Calculated properties

We ran rev-vdW-DF2 on CGe2Si2Sn (P3m1) (pressure: 8 GPa) and found that its volume per atom is 16.6 A^3/atom.
We ran LDA on CaCuV4O12 (P-1) (-0.75% biaxial strain in the (001) plane) and found that its magnetic moment is 0.00 Bohr magnetons per atom.
When CS2Ti2 (I4/mmm) (in the Hf2CS2 lattice) is calculated with LDA (remark: doubtful), the DOS near E_F (about ±0.2 eV) is 0.425 states/eV per atom.
When ordered Y3Sc0.5In0.5N4 (P2/m) is calculated with PET-OMat-S (machine-learned potential), the volume per atom is 14.1 A^3/atom.
We ran r2SCAN on InCl (Pm-3m) and found that its volume per atom is 27.6 A^3/atom. Experiment gives InCl (P213) a volume of 29.56 Å³/atom (diffraction).
When B2CdO6Zr (R-3) ((0001) plane strained biaxially by +1%) is calculated with rVV10, the electron effective mass m* is 0.63 m0.
We ran PBEsol on Hf5Nb (Pmm2) and found that its DOS near E_F (about ±0.2 eV) is 0.895 states/eV per atom.
When Rb2EuTl7 (Cmcm) is calculated with PBE+U, the largest local spin magnetic moment μ_spin is 6.770 μB.
When Cu2SSe (P3m1) (at 20 GPa) is calculated with PBE, the volume per atom is 15.6 A^3/atom.
When AlB2-type B2Zr (P6/mmm) is calculated with PBE, the volume per atom is 10.3 A^3/atom. In experiments on it, the volume is 10.18 Å³/atom (diffraction).
We ran PET-OMat-S (machine-learned potential) on La2Li2Si2Sn (Cmc21) and found that its arithmetic mean of the Voigt and Reuss shear moduli is 36.62 GPa, its aggregate Young's modulus Y (VRH) is 89.98 GPa, its polycrystalline Poisson's ratio ν (Hill average) is 0.229, its longitudinal sound velocity v_l (polycrystalline) is 4.637 km s⁻¹, its v_t (polycrystal) is 2.751 km s⁻¹ and its Θ_D (elastic) is 319.5 K.
When HfO6RuSr2 (I4/m) is calculated with vdW-DF, the DOS near E_F (about ±0.2 eV) is 0.323 states/eV per atom, the spin polarization P close to the Fermi level is -99.40 % and the largest local spin magnetic moment μ_spin is 1.345 μB.
When BrCs3I2 (P4/mmm) is calculated with LDA, the lowest zone-center optical phonon frequency (negative if imaginary) is 32.27 cm-1.
We ran PBE on HfSiO4 (I41/amd) and found that its m_h* (harmonic average over directions) is 2.393 m0.
We ran optB88-vdW on GeN2Sr (P4/nmm) and found that its heat of formation is -0.55 eV per atom.
When N2OSiZr (Cc) is calculated with HSEsol, the calculated electronic band gap is 4.58 eV.
We ran r2SCAN on C3Si2 (R3m) (+1% biaxial strain in the (0001) plane) and found that its electron effective mass m* is 0.42 m0.
We ran AM05 on ordered In0.2Al0.8N (R-3m) ((0001) plane strained biaxially by -2.25%) and found that its electron effective mass m* is 0.56 m0.
We ran LAK on 1T-S2W (pressure: 1 GPa) and found that its calculated electronic band gap is 0.00 eV. When S2W (P63/mmc) at ambient pressure is measured, the band gap is 1.35 eV (indirect, bulk).
When WMo3S8 (P-6m2) (-2% biaxial strain in the (0001) plane) is calculated with PBE+D3(BJ), the m_h* (harmonic average over directions) is 0.828 m0, the elastic strain energy is 13.46 meV per atom and the mean in-plane stress (negative in compression) is -6.221 GPa.
We ran HSE06@PBE on Hf2ZrS5Se (P3m1) (+1.5% biaxial strain in the (0001) plane, other dimensions held) and found that its calculated electronic band gap is 1.64 eV.
When ordered In0.5Ga0.5As0.5Sb0.5 (R3m) is calculated with r2SCAN+SOC, the arithmetic mean of the Voigt and Reuss shear moduli is 31.23 GPa, the aggregate Young's modulus Y (VRH) is 78.73 GPa, the second-order elastic constant C11 is 102.5 GPa, the second-order elastic constant C12 is 34.06 GPa, the second-order elastic constant C13 is 27.26 GPa and the second-order elastic constant C33 is 110.5 GPa.
We ran MACE-MPA-0 (machine-learned potential) on Ge2IrPt3Si2 (Pm) and found that its heat of formation is -0.57 eV per atom.
We ran LDA on Ag3Cu3Sn2 (Pmm2) ((001) plane strained biaxially by +0.75%) and found that its calculated electronic band gap is 0.00 eV.